Computed values

formula; space group; case; experiment; theory; result
ordered Ta0.5Nb0.5N; P-6; -; -; DFT (PBEsol); lowest optical-branch frequency at the BZ center (negative for an imaginary mode) 155.4 1/cm
TiLi2Al; Fm-3m; -; -; r2SCAN meta-GGA; lowest optical-branch frequency at the BZ center (negative for an imaginary mode) 241.5 1/cm
LiBiO3; P21/c; -; -; PET-MAD-S 1.6 (machine-learned potential); lowest optical-branch frequency at the BZ center (negative for an imaginary mode) 59.29 1/cm
Ti2N2O; Cmc21; -; -; MACE-MPA-0 (machine-learned potential); lowest optical-branch frequency at the BZ center (negative for an imaginary mode) 79.79 1/cm
CdAgZn2; Fm-3m; -; -; DFT (PBE); lowest optical-branch frequency at the BZ center (negative for an imaginary mode) 120.9 1/cm
CdHgSSe; R3m; +0.8% [0001] uniaxial strain; -; Stillinger-Weber (force field); lowest optical-branch frequency at the BZ center (negative for an imaginary mode) 64.63 1/cm
GeO2; I41/amd; -; -; DFT (PBE); lowest optical-branch frequency at the BZ center (negative for an imaginary mode) 179.6 1/cm
cristobalite-type BPO4; I-4; -; electronic permittivity = 2.7 (tetragonal I-4, single crystal, in the basal plane, 300 K, FTIR reflectivity), refractive index = 1.597 (high-cristobalite type, at 589 nm, mean index), size of the birefringence = 0.0052 (at 1014 nm); DFT (PBE); "lowest optical-branch frequency at the BZ center (negative for an imaginary mode) 217.3 1/cm; one-third of the trace of the high-frequency dielectric tensor 2.591; zero-frequency electronic refractive index (directional average) 1.610; refractive index difference ne − no 0.006"
NaCl-type HfC; -; (001)-plane biaxial strain: +1%; -; DFT (PBEsol); lowest optical-branch frequency at the BZ center (negative for an imaginary mode) 420.8 1/cm
GaVCSi; P3m1; -; -; PET-OMat-S (machine-learned potential); lowest optical-branch frequency at the BZ center (negative for an imaginary mode) 90.10 1/cm
CaF2; Fm-3m; -; -; PET-MAD-S 1.6 (machine-learned potential); lowest optical-branch frequency at the BZ center (negative for an imaginary mode) 244.7 1/cm
tetragonal BiOCl; P4/nmm; P = 2 GPa; -; PBE+D3(BJ); "lowest optical-branch frequency at the BZ center (negative for an imaginary mode) 73.88 1/cm; one-third of the trace of the high-frequency dielectric tensor 6.289"
WZ InP; -; +1.5% [0001] uniaxial strain; -; DFT (PBE); lowest optical-branch frequency at the BZ center (negative for an imaginary mode) 53.46 1/cm
ordered HgS0.5Se0.5; P3m1; (0001)-plane biaxial strain: +2.4%; -; DFT (PBEsol); lowest optical-branch frequency at the BZ center (negative for an imaginary mode) 23.27 1/cm
NaLi3H4; Pmmm; -1.5% biaxial strain in the (100) plane; -; DFT (PBE); "lowest optical-branch frequency at the BZ center (negative for an imaginary mode) 148.7 1/cm; one-third of the trace of the high-frequency dielectric tensor 3.850; zero-frequency electronic refractive index (directional average) 1.962"
HfNb3C2N2; P-6m2; -; -; r2SCAN meta-GGA; lowest optical-branch frequency at the BZ center (negative for an imaginary mode) 95.75 1/cm
antifluorite K2S; -; -; -; PBE+D3(BJ); lowest optical-branch frequency at the BZ center (negative for an imaginary mode) 130.6 1/cm
ordered Hg0.5Zn0.5Te; R3m; (0001)-plane biaxial strain: +1%; -; Stillinger-Weber (force field); lowest optical-branch frequency at the BZ center (negative for an imaginary mode) 44.64 1/cm
HfSiO; P4/nmm; -; -; DFT (PBEsol); lowest optical-branch frequency at the BZ center (negative for an imaginary mode) 108.2 1/cm
Y2ScInN4; P2/m; -1% biaxial strain in the (010) plane; -; MACE-MPA-0+D3(BJ) (machine-learned potential); lowest optical-branch frequency at the BZ center (negative for an imaginary mode) 113.5 1/cm
Sb3AlPAs3; Pm; -; -; DFT (PBE); lowest optical-branch frequency at the BZ center (negative for an imaginary mode) 44.77 1/cm
hexagonal Rb3Sb; P63/mmc; -; -; DFT (PBEsol); lowest optical-branch frequency at the BZ center (negative for an imaginary mode) 30.16 1/cm
Al3P2As; I-4m2; -; -; PET-OMat-S (machine-learned potential); lowest optical-branch frequency at the BZ center (negative for an imaginary mode) 103.1 1/cm
Pd3Ag; I4/mmm; -; -; MACE-MPA-0 (machine-learned potential); lowest optical-branch frequency at the BZ center (negative for an imaginary mode) 116.3 1/cm